DFT results

r2SCAN+rVV10 predicts that orthorhombic Fe1 Sb2 [Pnnm, #58] has a bulk modulus of 87 GPa. Experiment gives it a bulk modulus of 84 GPa (orthorhombic marcasite-type, high-pressure compression experiment).
PBE gives monoclinic Ba1 I2 O6 [C2/c, #15] (no spin) a volume of 19.8 Å³ per atom.
r2SCAN+rVV10 gives tetragonal ordered PtSe<sub>0.5</sub>S<sub>0.5</sub> [P-4m2, #115] a shear modulus of 27.9 GPa and a Young's modulus of 78.3 GPa.
r2SCANh predicts that tetragonal ordered Mg<sub>0.5</sub>Cd<sub>0.5</sub>Se [I-42d, #122] has a volume of 27.4 Å³ per atom.
r2SCAN+rVV10 gives orthorhombic Cr1 O4 Pd1 [Cmcm, #63] a net moment of 0.00 μB per atom.
r²SCAN gives hexagonal Be4 Nb1 S1 Y2 [P-6m2, #187] a largest atomic moment of 0.18 μB, a magnetisation of 0.00 T, a size of the spin polarisation at Fermi level of 0.0 % and a lead of parallel spins over the best other order of -22 meV per magnetic atom.
r²SCAN predicts that hexagonal B2 Os2 Sc1 V1 [P-62m, #189] has an energy of formation of -0.69 eV per atom.
r2SCAN+rVV10 predicts that orthorhombic Al1 Li1 Te2 [Pna2<sub>1</sub>, #33] has a density of 4.03 g/cm³, an energy above competing phases of -52 meV/atom and a cohesive energy of 3.42 eV/atom.